Simulation summary

| formula | symmetry | system | functional | remark | result | experiment |
|---|---|---|---|---|---|---|
| Pt2AgIrCu4Al12 | Cm | - | BEEF-vdW | doubtful: it includes the strain energy of another functional's geometry | energy of mixing from PtAgCu2Al6 and PtIrCu2Al6 in the P3m1 structure -5.766 meV/atom | - |
| pyrite-type MgTe2 | - | - | PBEsol | - | volume 28.5 Å³ per atom | volume = 28.89 Å³/atom (diffraction) |
| tetragonal In4MgCa3(110) slab | #123 | 5.3 Å thick film | PBEsol | doubtful: the cells may differ in a second way, such as a distortion that only some of them made, so their differences needn't come from the stated change | work function 3.12 eV | - |
| tetragonal Zn5NiTi2 | #139 | - | r²SCAN | - | energy of formation -0.20 eV per atom | - |
| MnGa4Al | I4/mcm | neutral O interstitial, 24-atom cell | r²SCAN | doubtful | net spin moment of the cell 7.225 μB | - |
| Ca3AuIn3Si2 | P-62m | - | v2-sregTM | - | density of states within about 0.4 eV of the Fermi level 0.235 states/eV per atom | - |
| AuAg2S2 | I4/mmm | N substituting for S, 1 in 10 | r2SCAN+D3(BJ) | - | lattice constant a 3.554 Å; lattice constant c 15.39 Å; mean distance from the doped site to its 5 nearest neighbours 2.245 Å; change in volume per atom -3.478 % | - |
| orthorhombic Al3TiRh6Ir6 | #42 | - | PET-OMAD-S (machine-learned potential) | - | bulk modulus 258 GPa | - |
| orthorhombic Ca2GeO4 | #70 | Sn-on-Ge substitution, substituted fraction x = 1/4 | HSE12 | - | calculated widest gap near the Fermi level 5.465 eV; calculated gap between filled and empty levels 5.465 eV | - |
| Ti2TaNbRu2Al10 | I4/mmm | - | TPSS | - | volume 15.3 Å³ per atom | - |
| monoclinic Re2WMoS4Te4 | #8 | - | r2SCAN+SOC | doubtful: it includes the strain energy of another functional's geometry | energy of formation -0.36 eV per atom | - |
| tetragonal Zn5NbZr4(110) slab | #123 | 9.5 Å thick film | HSEsol | - | calculated band gap 0.00 eV | - |
| trigonal MnCa2I6 | #162 | - | rVV10 | - | shear modulus (Hill average) 8.55 GPa; Young's modulus (Hill average) 22.04 GPa; elastic constant C11 36.86 GPa; elastic constant C12 11.56 GPa; elastic constant C13 9.59 GPa; elastic constant C33 24.72 GPa | - |
| chalcopyrite ZnGeP2 | - | - | HSE12s | - | volume 20.1 Å³ per atom | volume = 20.05 Å³/atom (diffraction) |
| TiCu2 | Cmcm | (010) surface, 6.8 Å film | HSEsol | - | work function 4.52 eV | - |
| rhombohedral SnHfCd2O6 | #146 | Bi-on-Sn substitution, substituted fraction x = 1/4 | r2SCAN+rVV10 | doubtful: it includes the strain energy of another functional's geometry | substitution energy 3.29 eV | - |